DFT results

At the DFT (r2SCAN) level, Cu substituting for Zn (site 1 of 2) in MgZn2O3 (P3m1) (1 of 8 replaced) shows a total spin moment per cell of 1 Bohr magnetons and a largest local spin magnetic moment μ_spin of 0.616 Bohr magnetons.
At the DFT (PBEsol) level, the (100) face of BaSrBi (Imm2) (7.7 Å thick layer) shows a surface energy σ of 0.46 J/m².
At the DFT (r2SCAN) level, AlGaO3 (R3c) shows a calculated energy band gap of 4.81 eV. Experimentally, AlGaO3 (alloy, R-3c) has a band gap of 6.45 eV (film, XPS energy-loss onset).
At the DFT (PBE) level, the (110) face of B2 rubidium bromide (11.5 Å thick layer) shows a conduction band minimum below the vacuum level of 1.18 eV.